Calculated properties

1. CdZnSSe [Pmn2$_1$, no. 31]: MS1 computed direct gap E$_g$,dir 1.629 eV; vs measured: Cd0.5Zn0.5S0.5Se0.5 (wurtzite, P63mc): band gap 2.45 eV (film, 300 K, optical transmission)